Computed values

- PbF2 (Fm-3m): HSEsol static dielectric constant 33.5; vs measured: static permittivity 29.3 (cubic)
- orthorhombic BaGd$_2$ZnO$_5$ (Pnma, no. 62): revPBE+D3 static dielectric constant 23.6; vs measured: static permittivity 17.2 (ceramic, at 9.8 GHz)
- Sr(NO3)2 (Pa-3): revPBE+D3 static dielectric constant 6.7; vs measured: static permittivity 5.33 (292 K, at 200 kHz)
- B1 BaS: HSE06 static dielectric constant 13.4; vs measured: static permittivity 11.3
- paraelectric SbSI (Pnma, no. 62): revPBE+D3 static dielectric constant 49.0; vs measured: SbSI (phase not stated): static permittivity 2200 (273 K)
- rocksalt CsF: revPBE+D3 static dielectric constant 10.9; vs measured: static permittivity 8.08 (NaCl structure, 300 K)
- triclinic ZnMoO$_4$: r2SCAN+rVV10 static dielectric constant 8.3; vs measured: static permittivity 8.67 (ceramic, microwave frequency)
- monoclinic double perovskite Sr$_2$YbNbO$_6$: B3LYP static dielectric constant 33.5; vs measured: static permittivity 31 (ceramic, microwave frequency)
- tetragonal CdP$_2$: r2SCAN+D4 static dielectric constant 10.6
- scheelite-type SrMoO4 (I41/a): BLYP static dielectric constant 10.3; vs measured: static permittivity 9.49 (ceramic, microwave frequency)
- LiBaF3 (Pm-3m): r²SCAN static dielectric constant 12.6; vs measured: static permittivity 11.71 (cubic)
- layered perovskite Nd$_2$Ti$_2$O$_7$: HSEsol static dielectric constant 33.2; vs measured: static permittivity 36.5 (ceramic, at 9.1 GHz)
- zabuyelite (Li$_2$CO$_3$) (C2/c, no. 15): PBEsol static dielectric constant 5.5; vs measured: static permittivity 4.9 (291 K, at 200 kHz)
- trirutile ZnTa$_2$O$_6$: HSE06+D3 static dielectric constant 35.0; vs measured: ZnTa2O6 (Pbcn): static permittivity 38 (ceramic, 298 K)
- tetragonal BaO$_2$: PBE0 static dielectric constant 15.2; vs measured: static permittivity 10.7 (298 K, at 2 MHz)
- wurtzite CdS (P63mc): revPBE static dielectric constant 10.3; vs measured: static permittivity 9.02 (single crystal, 300 K, component for shear acoustic mode)
- rocksalt KCl: revPBE static dielectric constant 6.5; vs measured: static permittivity 4.68 (face-centered cubic, at 1 MHz)
- Ba3ZnSb2O9 (P63/mmc): r2SCAN+D3 static dielectric constant 18.7; vs measured: static permittivity 13 (ceramic, at 7.7 GHz)
- rutile-type ZnF$_2$: RPBE static dielectric constant 9.5
- cubic CaF$_2$: r2SCAN+D3 static dielectric constant 7.0; vs measured: static permittivity 6.85 (audio frequency)
- orthoferrite YbFeO3 (Pnma): HSE06 static dielectric constant 28.6
- CaTa4O11 (P6322): revPBE static dielectric constant 53.4; vs measured: static permittivity 52.3 (along c, LCR meter)
- monoclinic BaGa$_2$Si$_2$O$_8$ (C2/c, no. 15): HSE06+D3 static dielectric constant 7.8; vs measured: BaGa2Si2O8 (phase not stated): static permittivity 7.6 (ceramic, at microwave frequency)
- CoCr$_2$O$_4$ spinel: PBE+U static dielectric constant 11.0
- rhombohedral perovskite PrAlO$_3$: HSEsol static dielectric constant 22.0; vs measured: static permittivity 23 (perovskite, ceramic, at microwave frequency)
- zinc-blende ZnSe (F-43m): BLYP static dielectric constant 12.0; vs measured: static permittivity 9.2 (zincblende)
- chalcopyrite ZnSnP$_2$: r2SCAN+rVV10 static dielectric constant 12.7; vs measured: static permittivity 10 (chalcopyrite, 300 K)
- double perovskite Ca$_2$AlNbO$_6$: RPBE static dielectric constant 30.9; vs measured: static permittivity 27 (ceramic, at 7.02 GHz)
- InI (Cmcm): B3LYP (remark: it relaxed far from the starting structure) static dielectric constant 22.0; vs measured: static permittivity 26 (orthorhombic, 298 K)
- RbTiO(AsO4) (Pna21): HSE06+D3 static dielectric constant 17.8
- hexagonal GaN: RPBE static dielectric constant 11.2; vs measured: static permittivity 8.9 (2H)
- orthorhombic PbHfO$_3$ (Pbam, no. 55): r²SCAN static dielectric constant 82.6; vs measured: static permittivity 390 (300 K, at 100 kHz)